crystal & symmetry & case & theory & remark & result & experiment \\
\hline
ordered GaSb$_{0.75}$As$_{0.25}$ & I$\bar{4}$2m & - & r²SCAN+rVV10 & - & density 5.56 g/cm³; energy above competing phases 15 meV/atom; cohesive energy 3.20 eV/atom & - \\
FeAl$_3$ & P4$_2$/mnm & (111) slab, treated as non-magnetic & DFT (r2SCAN) & - & work function 4.24 eV & - \\
RbCuZnTe2 & I-4m2 & - & HSE06 with spin-orbit coupling & - & excess of the least direct gap over the band gap by HSE06 with spin-orbit coupling 0.00 eV; narrowing of HSE06's band gap by spin-orbit coupling 0.24 eV & - \\
WBSe$_3$ & P$\bar{3}$m1 & - & hybrid DFT (HSE06) & - & calculated band gap 1.58 eV & - \\
V$_5$S$_6$ & C2/m & - & DFT (r2SCAN) & - & density 4.10 g/cm³; energy above competing phases 21 meV/atom; cohesive energy 5.03 eV/atom & - \\
Sc2HfPt3SnSb2 & I-4m2 & - & an optimally tuned hybrid (PBE-based, with a spin-orbit correction) & - & calculated excess of the least direct gap over the band gap, by the optimally tuned hybrid 0.04 eV & - \\
ordered Ba$_{0.5}$Sr$_{0.5}$Cu$_2$Te$_2$ & P2$_1$/m & H interstitial defect & r²SCAN, against HSE06's band edges & - & defect's donor level, below the conduction-band bottom 1.26 eV; defect's acceptor level, above the valence-band top 0.35 eV; defect's deepest level, from the nearer band edge 0.35 eV & - \\
ordered Cs$_{0.5}$Rb$_{0.5}$In$_{0.5}$Al$_{0.5}$Se$_2$ & P4/nbm & - & r²SCAN+rVV10 & - & bulk modulus 26 GPa & - \\
SrLa$_2$BeN$_3$ & P4/mmm & - & DFT (PBEsol) & - & magnetic moment 0.00 μB per atom & - \\
MgCd$_2$As$_6$O$_{18}$ & R$\bar{3}$m & H interstitial defect & the study of a defect in DD-RSH-CAM (with r²SCAN+rVV10's lattice and size correction) & - & interstitial hydrogen's donor level below the conduction-band bottom, by DD-RSH-CAM 0.51 eV; defect's deepest level by DD-RSH-CAM, from the nearer band edge 0.51 eV; formation energy of interstitial H⁺ at the valence-band top, from H2 gas, by DD-RSH-CAM -3.98 eV & - \\
ZnBeO2 & P41212 & - & DFT (r2SCAN) & - & density 4.73 g/cm³; energy above competing phases 56 meV/atom; cohesive energy 4.96 eV/atom & - \\
Tl4Nb2S11 & C2 & - & DFT (r2SCAN) & - & magnetic moment 0.00 μB per atom & - \\
fluorite CdF2 & Fm-3m & - & r²SCAN+rVV10 & - & volume 12.9 Å³ per atom & volume = 13.03 Å³/atom (diffraction) \\
HgCdZn(SH)S$_2$Cl & Pm & (001) slab & HSE06, as a correction to r²SCAN+rVV10 & from the mean of two unlike faces & ionisation energy by HSE06 at the most stable face 6.82 eV; electron affinity by HSE06 4.30 eV & - \\
Na$_2$W$_2$O$_7$ & P2$_1$/c & - & hybrid DFT (HSE06) & - & calculated least direct gap 4.26 eV & - \\
V$_2$O$_3$ & P2/c & - & DFT (r2SCAN) & - & shear modulus 86 GPa; Young's modulus 227 GPa & V2O3 (α-Al2O3 type (trigonal), R-3c): shear modulus = 80.18 GPa (single crystal, 273 K, Hill average, ultrasonic pulse) \\